Simulation summary

Sc3CoC4 (Immm), -1% uniaxial strain along [100] / r²SCAN / a 3.406 Å / lattice parameter b 4.334 Å / lattice parameter c 11.97 Å / theoretical density 4.546 g/cc / mean nearest-neighbour distance 1.870 Å / shortest Sc–neighbor distance in the first coordination shell 2.361 Å; vs experiment: Sc3CoC4 (high-temperature orthorhombic, Immm): a = 3.395, b = 4.375, c = 11.997 Å (single crystal, 300 K, single-crystal X-ray diffraction, on the paper's own axes)
Ge₃Sc₂Se₃Te₃ (C2/m), +0.8% uniaxial deformation along [001] / GGA-PBE / a 12.74 Å / lattice parameter b 5.782 Å / lattice parameter c 8.208 Å / theoretical density 5.315 g/cc / mean nearest-neighbour distance 2.790 Å / shortest Sc–neighbor distance in the first coordination shell 2.724 Å
ZnSnO₃ (zinc metastannate) (R3c), +1.5% uniaxial deformation along [0001] / GGA-PBE / a 5.330 Å / lattice parameter c 14.44 Å / theoretical density 6.510 g/cc / mean nearest-neighbour distance 2.035 Å / shortest Zn–neighbor distance in the first coordination shell 2.025 Å / maximum first-shell bond length around zinc 2.025 Å; vs experiment: unstrained ZnSnO3 (R3c): a = 5.262, c = 14.003 Å (powder)
ScGe₂SbTe₅ (P3m1), biaxial ε_∥ = -3%, (0001) plane / rev-vdW-DF2 / a 4.088 Å / lattice parameter c 17.46 Å / theoretical density 6.242 g/cc / mean nearest-neighbour distance 2.902 Å / shortest Sb–neighbor distance in the first coordination shell 2.949 Å / maximum first-shell bond length around antimony 3.252 Å
Nb₂MoRu₉ (P4/mmm), at p = 4 GPa / r²SCAN / a 3.840 Å / lattice parameter c 11.56 Å / theoretical density 11.61 g/cc / mean nearest-neighbour distance 2.697 Å / shortest Ru–neighbor distance in the first coordination shell 2.682 Å / maximum first-shell bond length around ruthenium 2.767 Å
TiVS4 (P-3m1), -1.6% biaxial strain in the (0001) plane / PBE+D3(BJ) / a 3.207 Å / lattice parameter c 11.18 Å / theoretical density 3.786 g/cc / mean nearest-neighbour distance 2.363 Å / shortest Ti–neighbor distance in the first coordination shell 2.379 Å / maximum first-shell bond length around titanium 2.379 Å
AgAlW2O8 (P2/c) / r²SCAN / a 10.00 Å / lattice parameter b 5.654 Å / lattice parameter c 4.892 Å / theoretical density 7.571 g/cc / mean nearest-neighbour distance 1.870 Å / β angle of the conventional unit cell 90.13 deg
Ni₂₀B₆Sn₃ (Fm3̄m), -3% uniaxial deformation along [111] / r²SCAN / a 10.55 Å / theoretical density 9.025 g/cc / mean nearest-neighbour distance 2.111 Å / shortest Ni–neighbor distance in the first coordination shell 2.024 Å / maximum first-shell bond length around nickel 2.141 Å / average lateral strain 1.020 %; vs experiment: unstrained Ni20B6Sn3 (Fm-3m): a = 10.598 Å (diffraction)
tetragonal lead titanate (P4mm), +1.2% uniaxial deformation along [001] / GGA-PBE / a 3.829 Å / lattice parameter c 4.823 Å / theoretical density 7.117 g/cc / mean nearest-neighbour distance 1.990 Å / shortest Ti–neighbor distance in the first coordination shell 1.742 Å / maximum first-shell bond length around titanium 1.742 Å; vs experiment: unstrained PbTiO3 (P4mm): density 7.9 g/cm³ (single crystal); unstrained PbTiO3 (tetragonal perovskite, P4mm): a = 3.899, c = 4.153 Å
high-temperature clinoenstatite (magnesium metasilicate) (C2/c) / GGA-PBE / a 10.22 Å / lattice parameter b 8.860 Å / lattice parameter c 5.386 Å / theoretical density 2.966 g/cc / mean nearest-neighbour distance 1.718 Å / β angle of the conventional unit cell 112.8 deg; vs experiment: MgSiO3 (orthopyroxene, Pbca): density 3.198 g/cm³
VMnCoGa (P-43m) / GGA-PBE / a 5.752 Å
TaWMo₂N₂ (P2₁/m), -1.5% uniaxial deformation along [100] / GGA-PBEsol / a 5.997 Å / lattice parameter b 3.065 Å / lattice parameter c 7.773 Å / theoretical density 13.59 g/cc / mean nearest-neighbour distance 2.140 Å / shortest W–neighbor distance in the first coordination shell 2.150 Å
1T-tin diselenide, at p = 4 GPa / PBE+D3(BJ) / a 3.792 Å / theoretical density 6.571 g/cc / mean nearest-neighbour distance 2.706 Å / shortest Se–neighbor distance in the first coordination shell 2.706 Å / maximum first-shell bond length around selenium 2.706 Å / relative volume variation -8.931 %; vs experiment: SnSe2 (P-3m1) at ambient pressure: a = 3.811, c = 6.141 Å (diffraction); SnSe2 (trigonal, P-3m1) at ambient pressure: density 6.01 g/cm³
LiPt₆Pd (P4/mmm) / GGA-PBE / a 3.912 Å / lattice parameter c 7.866 Å / theoretical density 17.71 g/cc / mean nearest-neighbour distance 2.739 Å / shortest Li–neighbor distance in the first coordination shell 2.730 Å / maximum first-shell bond length around lithium 2.766 Å
ThRh2 (P63/mmc) / r²SCAN / a 4.704 Å / lattice parameter c 5.927 Å / theoretical density 12.80 g/cc / mean nearest-neighbour distance 2.798 Å / shortest Rh–neighbor distance in the first coordination shell 2.716 Å / maximum first-shell bond length around rhodium 3.094 Å; vs experiment: a = 4.629, c = 5.849 Å (Ni2In type)
PbNb₂O₆ (lead metaniobate) (R3), biaxial ε_∥ = +1%, (0001) plane / GGA-PBEsol / a 10.57 Å / lattice parameter c 11.48 Å / theoretical density 6.575 g/cc / mean nearest-neighbour distance 1.974 Å / shortest Pb–neighbor distance in the first coordination shell 2.300 Å / maximum first-shell bond length around lead 2.977 Å; vs experiment: unstrained PbNb2O6 (phase not stated): density 6.6 g/cm³ (298 K)